Task: estimate the LDA result for WMo3S2Te6 (space group Imm2) (remark: doubtful: it includes the strain energy of another functional's geometry).
Answer: enthalpy of formation -0.39 eV atom⁻¹

Task: estimate the r2SCAN result for AlScO$_{3}$ (space group R3m) (remark: doubtful: it includes the strain energy of another functional's geometry).
Answer: enthalpy of formation -3.58 eV atom⁻¹

Q: What does LDA give for PbPtSeTe (space group P4/mmm) (remark: doubtful: it includes the strain energy of another functional's geometry)?
A: The enthalpy of formation is -0.07 eV atom⁻¹.

Task: estimate the r2SCAN result for WAs$_{2}$ (space group I4/mmm) (remark: doubtful: it includes the strain energy of another functional's geometry).
Answer: enthalpy of formation 0.29 eV atom⁻¹

Q: What does MACE-MPA-0 (machine-learned potential) give for RuAlO$_{3}$ (space group Pm-3m) (remark: not the ground state)?
A: The enthalpy of formation is -1.16 eV atom⁻¹.

Task: estimate the SCAN result for Zr$_{2}$NbTe$_{6}$ (space group C2/m) (remark: doubtful: it includes the strain energy of another functional's geometry).
Answer: enthalpy of formation -0.75 eV atom⁻¹

Task: estimate the r2SCAN+rVV10 result for Cd$_{2}$MnS$_{3}$ (space group I-4m2) (remark: doubtful: it includes the strain energy of another functional's geometry).
Answer: enthalpy of formation -0.94 eV atom⁻¹

Task: estimate the PBEsol result for ReWTa$_{2}$Zr$_{2}$ (space group C2/m).
Answer: enthalpy of formation -0.21 eV atom⁻¹

Task: estimate the PBEsol result for Ru$_{3}$NbO$_{8}$ (space group Cmmm).
Answer: enthalpy of formation -1.50 eV atom⁻¹

Task: estimate the optB88-vdW result for YSc3As4 (space group R-3m) (remark: doubtful: it includes the strain energy of another functional's geometry).
Answer: enthalpy of formation -1.51 eV atom⁻¹

Task: estimate the revPBE result for NbBiSn$_{2}$O$_{6}$ (space group Pmm2) (remark: doubtful: it includes the strain energy of another functional's geometry).
Answer: enthalpy of formation -1.46 eV atom⁻¹

Q: What does r2SCAN give for Sc$_{2}$LaN$_{3}$ (space group P-3m1)?
A: The enthalpy of formation is -1.80 eV atom⁻¹.

Task: estimate the rev-vdW-DF2 result for PbSi$_{3}$C$_{2}$Ge$_{2}$ (space group P3m1).
Answer: enthalpy of formation 0.20 eV atom⁻¹

Task: estimate the rev-vdW-DF2 result for GaInSbI (space group P3m1).
Answer: enthalpy of formation -0.12 eV atom⁻¹

Q: What does LAK give for Hf$_{6}$BSn$_{2}$ (space group P-62m) (remark: doubtful: it includes the strain energy of another functional's geometry)?
A: The enthalpy of formation is -0.36 eV atom⁻¹.

Q: What does PBEsol give for CuAlNBr (space group I212121)?
A: The enthalpy of formation is -0.59 eV atom⁻¹.

Q: What does PBE give for Hf2CTe2 (space group I4/mmm) (remark: doubtful: it includes the strain energy of another functional's geometry)?
A: The enthalpy of formation is -0.52 eV atom⁻¹.

Task: estimate the PBE result for WTiRh3Al7 (space group P312).
Answer: enthalpy of formation -0.41 eV atom⁻¹

Task: estimate the PBE result for GeVCSn (space group P3m1) (remark: doubtful: it includes the strain energy of another functional's geometry).
Answer: enthalpy of formation 0.74 eV atom⁻¹

Task: estimate the r2SCAN result for TiKH$_{3}$ (space group Pm-3m) (remark: not the ground state; doubtful: it includes the strain energy of another functional's geometry).
Answer: enthalpy of formation -0.17 eV atom⁻¹

Q: What does PBE give for Y3Co7B2 (space group P63/mmc)?
A: The enthalpy of formation is -0.34 eV atom⁻¹.

Task: estimate the PBEsol result for Cs2FBr (space group Fm-3m).
Answer: enthalpy of formation -2.13 eV atom⁻¹

Task: estimate the PBE result for Pb$_{2}$ScAsO$_{6}$ (space group Imm2).
Answer: enthalpy of formation -1.72 eV atom⁻¹

Q: What does PBE give for Ge$_{4}$SiC$_{3}$ (space group P3m1)?
A: The enthalpy of formation is 0.37 eV atom⁻¹.

Task: estimate the PBE+D3(BJ) result for CuO$_{2}$ (space group Cmcm).
Answer: enthalpy of formation -0.02 eV atom⁻¹

Q: What does PBE+D3(BJ) give for SnReSe$_{4}$ (space group P-6m2)?
A: The enthalpy of formation is -0.06 eV atom⁻¹.

Task: estimate the r2SCAN result for Si$_{2}$CGe (space group Cm).
Answer: enthalpy of formation 0.17 eV atom⁻¹

Q: What does MACE-MPA-0 (machine-learned potential) give for A15 Mo$_{3}$Si?
A: The enthalpy of formation is -0.32 eV atom⁻¹.
Measurements on it find a formation enthalpy of -125.2 kJ/mol (298 K, combustion calorimetry).

Q: What does AM05 give for blue gold (In$_{2}$Au)?
A: The enthalpy of formation is -0.19 eV atom⁻¹.
Experiment gives In2Au (Fm-3m) a formation enthalpy of -18 kcal/mol (298.15 K).

Q: What does PBE+U give for VTi$_{3}$In$_{2}$O$_{9}$ (space group C2/m)?
A: The enthalpy of formation is -2.77 eV atom⁻¹.

Q: What does PET-OMat-S (machine-learned potential) give for B$_{2}$SbAs (space group P-4m2)?
A: The enthalpy of formation is 0.25 eV atom⁻¹.

Task: estimate the PBEsol result for W$_{2}$Si$_{3}$C$_{5}$ (space group R3m).
Answer: enthalpy of formation 0.12 eV atom⁻¹